PET-OMat-S (machine-learned potential) predicts that SrMgAu2 (space group P4/mmm) has a cell volume per atom of 23 Å3/atom.

BEEF-vdW gives ZrCuSiAs-type CeCuOSe (space group #129) (lattice fixed to that of CeCuOTe) an electronic density of states near the Fermi level (within about 0.2 eV) of 1.807 states/eV per atom, a spin polarization P close to the Fermi level of 100 % and a largest local spin magnetic moment μ_spin of 0.997 Bohr magnetons.

r2SCAN predicts that rhombohedral lithium strontium antimonide (Li₄SrSb₂) (space group #166) (sheared by +1.5% between the [11̄00] and [0001] axes) has an E(ε) − E(0) of 0.341 meV atom⁻¹ and a shear stress component of 0.312 GPa.

PBEsol gives cubic cobalt palladium silicide (CoPdSi) (space group #216) a ρ(300 K) of 6 uOhm cm.

PBEsol predicts that Ba2Ag2In (space group Immm) has a ρ(300 K) of 45 uOhm cm.

r2SCAN gives tetragonal ordered ZnSe₀.₅S₀.₅ (space group #115) a crystal density of 4.762 g/cm3, an average nearest-neighbor distance ⟨d_NN⟩ of 2.372 Å, an average distance from S to its 4 nearest neighbors of 2.351 Å and an average distance from Se to its 4 nearest neighbors of 2.436 Å.

SCAN+rVV10 predicts that orthorhombic Ba₄H₄SeTe (space group #65) has an effective mass of electrons of 0.48 m0.

SCAN+rVV10 gives cubic V-Cr compound VCr₂ (space group #227) an electronic density of states near the Fermi level (within about 0.2 eV) of 1.206 states/eV per atom.

DD-RSH-CAM predicts that trigonal barium vanadium palladium oxide (BaV₂PdO₈) (space group #147) (-1% biaxial strain parallel to (112̄0)) has a calculated band-gap energy of 4.4 eV.

PBEsol+D3 gives trigonal Cd₆S₃Se₂Te (space group #157) a calculated minimum vertical band gap of 0.462 eV.

SevenNet-0 (machine-learned potential) predicts that cubic Sc-Ag compound ScAg₅ (space group #216) has a K_0 of 90 GPa.

PET-OMat-S (machine-learned potential) gives NiAl4 (space group R-3m) a cell volume per atom of 15 Å3/atom.

HSE06 predicts that tetragonal gallium aluminum antimonide (Ga₆AlSb₇) (space group #119) has a calculated band-gap energy of 0.9 eV.

HSE06 predicts that monoclinic NaS₂Sb (space group #15) (remark: doubtful: the result may owe much to the strain of another method's geometry) has a calculated minimum vertical band gap of 1.052 eV. In experiments on NaS2Sb (alloy, Fm-3m), the smallest direct gap is 2.0 eV (film, optical absorption).

HISS predicts that NaAlSe2 (space group C2/c) (+1.6% biaxial strain in the (001) plane) (remark: without LO-TO splitting) has a top zone-centre optical mode of 439 1/cm.

rVV10 predicts that monoclinic ordered CuBr₁.₅Cl₀.₅ (space group #6) (lattice fixed to that of Ag₂Br₃Cl) has a magnetic moment of 0.2 μB/atom.

r2SCAN+SOC predicts that rhombohedral titanium yttrium sulfide (Ti₂YS) (space group #160) has an electronic density of states near the Fermi level (within about 0.2 eV) of 1.157 states/eV per atom and an average Fermi velocity of 1.774 10⁵ m/s.

HSE06 gives monoclinic barium thallium indium antimonide (Ba₄Tl₃InSb₄) (space group #8) a calculated minimum vertical band gap of 1.285 eV.

PET-OMat-S (machine-learned potential) predicts that Co2NiAl3 (space group C2/m) (-3% biaxial strain in the (001) plane) has an E(ε) − E(0) of 16.15 meV atom⁻¹ and an average of the two in-plane principal stresses (tension taken as positive) of -7.311 GPa.

LDA gives monoclinic ordered In₀.₅Ga₀.₅S₀.₂₅Se₀.₇₅ (space group #6) (-3% biaxial strain parallel to (001)) a cell volume per atom of 24 Å3/atom.

r2SCAN predicts that rutile O₂Sn (space group #136) (sheared by +1.5% between the [100] and [001] axes) has an average nearest-neighbor distance ⟨d_NN⟩ of 2.062 Å, a minimum distance from Sn to its nearest neighbors of 2.062 Å and a largest Sn–ligand distance in the first coordination shell of 2.076 Å.

SCAN0 gives Rb2NaIrCl6 (space group I4/m) a calculated band-gap energy of 4.3 eV.

r2SCAN predicts that tetragonal zirconium chromium nitride (ZrCrN) (space group #129) has a lattice parameter a of 3.144 Å, a lattice parameter c of 7.375 Å, a crystal density of 7.165 g/cm3 and an average nearest-neighbor distance ⟨d_NN⟩ of 2.114 Å.

DD-PBE0 predicts that monoclinic CaI₃PZn₂ (space group #6) has a calculated band-gap energy of 3.8 eV.

RS-DDH gives beta-InSe (space group P63/mmc) (-0.5% uniaxial strain along [11-20]) a calculated band-gap energy of 1.3 eV. As measured, unstrained InSe (P63/mmc) has a band gap of 1.28 eV.

PBEsol gives monoclinic aluminum zinc phosphide (Al₃ZnP₂) (space group #12) an average distance from Al to its 6 nearest neighbors of 2.707 Å and an average distance from Zn to its 6 nearest neighbors of 2.625 Å.

PBEsol gives tetragonal La-Zn-Al compound LaZn₂Al₂ (space group #139) a cell volume per atom of 19 Å3/atom. In experiments on it, the volume is 20.29 Å³/atom (diffraction).

SevenNet-l3i5 (machine-learned potential) predicts that TiOsGa2 (space group F-43m) has a ΔE_f of -0.2 eV atom⁻¹.

PBEsol predicts that tetragonal Ni-Ga compound Ni₈Ga (space group #139) has a ΔE_f of -0.1 eV atom⁻¹.

SevenNet-l3i5 (machine-learned potential) gives Zn2OS (space group Cm) a cell volume per atom of 16 Å3/atom.

PET-MAD-S 1.6 (machine-learned potential) gives tetragonal cadmium zinc sulfide (CdZn₂S₃) (space group #119) (+1.5% biaxial strain parallel to (001)) a Tr(κ_L)/3 at room temperature of 11.67 W/(m K), a 300 K lattice thermal conductivity (LTC) transverse to the c axis of 12.77 W/(m K) and a Tr(κ_L)/3 at room temperature with zero isotopic mass variance of 12.36 W/(m K).

MS0 predicts that hexagonal Ni₃Sn (+1.6% biaxial strain parallel to (101̄0)) has an electronic density of states near the Fermi level (within about 0.2 eV) of 0.699 states/eV per atom, an E(ε) − E(0) of 6.527 meV atom⁻¹ and an average of the two in-plane principal stresses (tension taken as positive) of 5.184 GPa.